## C28H14S2 (space group P-1)
HSE06+D3 results
V/N: 10.5 A^3/atom
expt.: volume 10.58 Å³/atom (297 K, diffraction)

## In5GaAs4Sb2 (space group P3m1)
r2SCAN+SOC results
formation energy per atom: -0.30 eV atom⁻¹

## AlN₄NbTi₂ (space group R3m)
DFT (r2SCAN) results
V/N: 9.5 A^3/atom

## CrFe₂Ru (space group P4/mmm)
BEEF-vdW results
remark: doubtful
V/N: 12.4 A^3/atom

## Au3BiS4 (space group C2/m)
PET-OMAD-S (machine-learned potential) results
formation energy per atom: -0.07 eV atom⁻¹

## Pd₆Pt (space group C2/m)
DFT (r2SCAN) results
V/N: 15.0 A^3/atom

## In₅Ni (space group I4/mcm), ε_biax = -0.75% in the (001) plane
DFT (r2SCAN) results
DOS near E_F (about ±0.4 eV): 0.332 states/eV per atom
strain energy E_s: 0.593 meV/atom
average in-plane normal stress (+ tensile, − compressive): -0.435 GPa

## C₄HfMoNb₂ (space group C2/m), +0.75% uniaxial strain parallel to [001]
vdW-DF-C09 results
DOS near E_F (about ±0.2 eV): 0.422 states/eV per atom
strain energy E_s: 0.811 meV/atom
applied uniaxial stress (σ > 0 for tension): 3.060 GPa

## Ag₂Ir₅ (space group I4/mmm)
r2SCAN+rVV10 results
V/N: 14.8 A^3/atom

## Ca₂I₆Pb (space group P3̄1m)
HSE06+D3 results
calculated bandgap: 4.11 eV

## monoclinic benzene (C₆H₆) (space group P2₁/c), ε_biax = -3% in the (001) plane
mTASK results
electron effective mass: 2.14 mₑ

## ordered Hf₀.₅Zr₀.₅Mo₂O₈ (space group C2), under 5 GPa pressure
B3PW91 results
calculated E_g^dir: 4.749 eV

## δ-Sb₂Te, +3% uniaxial strain parallel to [112̄0]
rVV10 results
DOS near E_F (about ±0.2 eV): 0.082 states/eV per atom
strain energy E_s: 4.423 meV/atom
applied uniaxial stress (σ > 0 for tension): 1.372 GPa

## 4H-germanium (space group P6₃/mmc), uniaxial ε_[0001] = +3%, ε_⊥ = 0
GFN1-xTB (tight binding) results
strain energy E_s: 8.085 meV/atom
applied uniaxial stress (σ > 0 for tension): 3.409 GPa

## 3R-Ta2CS2 (space group R-3m), +1% biaxial strain in the (0001) plane
HISS results
DOS near E_F (about ±0.2 eV): 0.222 states/eV per atom

## NOTi₁₀ (space group P1̄), +2% uniaxial strain parallel to [001]
hybrid DFT (HSE06) results
DOS near E_F (about ±0.4 eV): 0.469 states/eV per atom
strain energy E_s: 4.138 meV/atom
applied uniaxial stress (σ > 0 for tension): 4.320 GPa